HSE06 predicts that the (110) surface of SrLa4Ag5 (space group P4/mmm) (5.3 Å film) has a density of states within about 0.2 eV of the Fermi energy of 0.930 states/eV per atom. MS2 predicts that Te substituting for In in wurtzite InSb (space group P63mc) (25% Te) has a calculated energy gap between occupied and unoccupied states of 0.000 eV. HSE06 predicts that a neutral Ga-on-Au antisite in BaAu2Ga2 (space group I4/mmm) (25-atom cell, from the pure elements) (remark: doubtful: it includes the strain energy of another functional's geometry) has a formation energy of -0.05 eV. BEEF-vdW gives Ni replacing Pt (NiPt) in AgNb6Pt (space group Pm-3) (1 out of 4) a density of states within about 0.4 eV of the Fermi energy of 1.105 states/eV per atom. PBEsol predicts that P substituting for C (site 2 of 4) in Hf5Ti2C7 (space group C2/m) (1 in 21) has a density of states within about 0.4 eV of the Fermi energy of 0.154 states/eV per atom. r2SCAN+D3(BJ)-ATM predicts that a neutral Cu interstitial defect (Cu_i) in Mg2S5SeZn4 (space group Cm) (36 atoms per supercell) has a calculated widest gap in the density of states around E_F of 2.386 eV and a calculated energy gap between occupied and unoccupied states of 0.000 eV. PBEsol gives IrSb2Zr6 (space group P-62m) a bulk modulus B_0 of 130 GPa. r²SCAN predicts that a neutral La vacancy (VLa) in AgAlLaY (space group F-43m) (32 atoms per supercell) (remark: doubtful: the cell's symmetry or starting geometry may have kept it from a lower structure) has an average outward breathing displacement of the defect's nearest neighbours of -0.772 Å and a largest displacement of a host atom of 1.248 Å. PET-MAD-S 1.6 (machine-learned potential) predicts that HfTiGe4 (space group Amm2) has a bulk modulus B_0 of 106 GPa. HSEsol predicts that a (001)-oriented surface of BiClF2 (space group Cmcm) (14.3 Å thick film) has a calculated minimum direct band gap of 4.504 eV. HSE06 predicts that S substituting for Te (next to 3 W) in W3MoSe5Te3 (space group P1) (1 in 12) has a calculated widest gap in the density of states around E_F of 1.415 eV and a calculated energy gap between occupied and unoccupied states of 1.415 eV. PBEsol predicts that CaTl3 (space group Pm-3m) has a volume per atom of 27.0 Å^3/atom. As measured, it has a volume of 27.54 Å³/atom (diffraction). HSE06 predicts that the (010) surface of LiNd2O3H (space group Immm) (3.6 Å film) has an electron affinity χ of 1.06 eV. LDA gives neutral antisite Zn on the La sublattice (ZnLa) (site 1 of 2) in AlLaZn (space group Imm2) (24-atom cell, chemical potentials of the pure elements) (remark: doubtful: it includes the strain energy of another functional's geometry) a formation energy of 2.33 eV. HSE06 gives a neutral S vacancy (VS) (site 2 of 2) in AgS2 (space group P2/c) (24 atoms per supercell) a calculated widest gap in the density of states around E_F of 1.421 eV and a calculated energy gap between occupied and unoccupied states of 0.133 eV. r2SCAN+D4 gives a (010)-oriented surface of Hg5Se3Te2 (space group Imm2) (11.1 Å thick film) an electron affinity χ of 4.75 eV.